Formula & Space group & Case & Functional & Result & experiment \\
\hline
KAuSb & C2/m & no spin & DFT-r2SCAN & volume 35.0 Å³/atom & - \\
tetragonal KOH·2H2O & P4mm, No. 99 & - & DFT-PBEsol & magnetic moment per atom 0.00 μB per atom & - \\
monoclinic CaFe2O4 & P2_1/m, No. 11 & - & r2SCAN+U+rVV10 & maximum on-site magnetic moment 4.00 μ_B; magnetization 0.00 T; ferromagnetic stabilization energy relative to the lowest competing magnetic order -2 meV per magnetic atom & CaFe2O4 (Pnma): ordered moment = 4 μB (for Fe, 4.2 K) \\
tetragonal KGaSe2 & I-42d, No. 122 & - & DFT-HSE06 & calculated smallest valence-to-conduction band separation at the same k-point 2.73 eV & - \\
vacancy-ordered double perovskite Rb2TiCl6 & - & - & r2SCAN+rVV10 & ρ 3.00 g cm⁻³; energy above the convex hull of competing phases -130 meV/atom; crystal binding energy relative to isolated atoms 3.80 eV per atom & density = 2.92 g/cm³ (298 K) \\
monoclinic ordered KW1.5Mo1.5Se3 & Pm, No. 6 & - & DFT-r2SCAN & ρ 7.00 g cm⁻³; crystal binding energy relative to isolated atoms 4.85 eV per atom & - \\
orthorhombic Ca5PdSn2 & Fmmm, No. 69 & - & DFT-r2SCAN & volume 29.9 Å³/atom & - \\
orthorhombic Ca2ScInSe4 & Cmmm, No. 65 & - & r2SCAN+rVV10 & ρ 4.51 g cm⁻³; energy above the convex hull of competing phases 49 meV/atom; crystal binding energy relative to isolated atoms 4.58 eV per atom & - \\
orthorhombic Cs2HgPb & Cmcm, No. 63 & - & DFT-r2SCAN & E_f -0.33 eV per atom & - \\
cubic LiIrAl2 & Fm-3m, No. 225 & - & DFT-r2SCAN & E_f -0.78 eV per atom & - \\
monoclinic RuO(PO4) & C2/c, No. 15 & - & DFT-r2SCAN & current spin polarization along the optimal direction 0.0 %; maximum altermagnetic splitting ΔE_max 0.00 eV; average altermagnetic (AM) splitting of opposite-spin bands 0.000 eV; energy by which the lowest altermagnetic ordering is favored over its best non-AM competitor -30.8 meV per magnetic atom & - \\
rhombohedral TiNbC2 & R-3m, No. 166 & - & DFT-r2SCAN & ρ 6.38 g cm⁻³; energy above the convex hull of competing phases 18 meV/atom; crystal binding energy relative to isolated atoms 7.41 eV per atom; DOS at the Fermi level 0.29 per eV per atom & - \\
monoclinic SrIrF7 & C2/m, No. 12 & - & DFT-r2SCAN & calculated band gap E_g 0.60 eV & - \\
triclinic EuGa2H8 & P-1, No. 2 & - & r2SCAN+U, with Eu²⁺ and U = 5 eV & lowest empty 4f level in r2SCAN+U 11.4 eV; position of the highest occupied 4f level (r2SCAN+U) 0.9 eV & - \\
rhombohedral KBiFe2O5 & R3, No. 146 & - & r2SCAN+U & magnetic moment per atom 0.00 μB per atom & - \\
tetragonal Mn4OF6 & P4_2/nmc, No. 137 & - & r2SCAN+U & ρ 4.39 g cm⁻³; energy above the convex hull of competing phases 3 meV/atom & - \\
orthorhombic K2SiAs2 & Ibam, No. 72 & - & HSEsol & volume 28.9 Å³/atom & - \\
tetragonal In2CrS4 & I4_1/amd, No. 141 & double counting: following, kelvin: 600 & PBEsol+DMFT at 600 K, paramagnetic & paramagnetic DMFT band gap 0.0 eV; largest dynamically screened local magnetic moment along a single axis in the paramagnetic phase (DMFT) 3.9 μ_B; largest single-axis instantaneous local moment from dynamical mean-field theory 4.02 μ_B & - \\
trigonal Hg2BF4 & P-3m1, No. 164 & - & DFT-HSE06 & calculated smallest valence-to-conduction band separation at the same k-point 0.42 eV & - \\
orthorhombic Hg2PO3F & Ibam, No. 72 & - & r2SCAN+rVV10 & G-modulus 10 GPa; Young's modulus E 28 GPa & - \\
monoclinic CsVCl2F & C2/m, No. 12 & - & r2SCAN+rVV10 & magnetic moment per atom 0.00 μB per atom & - \\
tetragonal Pb2Cu(OH)4Cl2 & P4mm, No. 99 & - & r2SCAN+rVV10 & ρ 5.51 g cm⁻³; energy above the convex hull of competing phases 5 meV/atom; crystal binding energy relative to isolated atoms 3.78 eV per atom & density = 5.42 g/cm³ (diaboleite, single crystal, microbalance) \\
tetragonal CaPdF4 & I4/mcm, No. 140 & - & DFT-HSE06 & calculated band gap E_g 3.44 eV & - \\
Sr-åkermanite (Sr2MgSi2O7) & - & - & DFT-r2SCAN & calculated smallest valence-to-conduction band separation at the same k-point 5.54 eV & - \\
trigonal CrMoCl6 & P-31m, No. 162 & - & r2SCAN+U & volume 26.8 Å³/atom & - \\
cubic MgOs2Si & Fm-3m, No. 225 & - & DFT-PBE & E_f 0.01 eV per atom & - \\
La2Hg3Cd & P6/mmm & - & DFT-r2SCAN & maximum on-site magnetic moment 0.12 μ_B; magnetization 0.03 T; absolute value of the spin polarization at E_F 25 %; ferromagnetic stabilization energy relative to the lowest competing magnetic order 4.8 meV per magnetic atom & - \\
Re2TeSe3 & P-1 & - & r2SCAN+rVV10 & E_f -0.34 eV per atom & - \\
monoclinic Li4NiFe3O8 & C2, No. 5 & - & DFT-HSE06 & E_g (HSE06) 2.34 eV & - \\
tetragonal CsAgCl2 & I4/mcm, No. 140 & - & DFT-r2SCAN & E_f -1.45 eV per atom & - \\
orthorhombic EuGa & Cmcm, No. 63 & - & DFT-PBE & volume 27.2 Å³/atom & EuGa (P-1): volume = 27.53 Å³/atom (diffraction) \\
Mg2Cd2SeS3 & P-4m2 & - & r2SCAN+rVV10 & magnetic moment per atom 0.00 μB per atom & - \\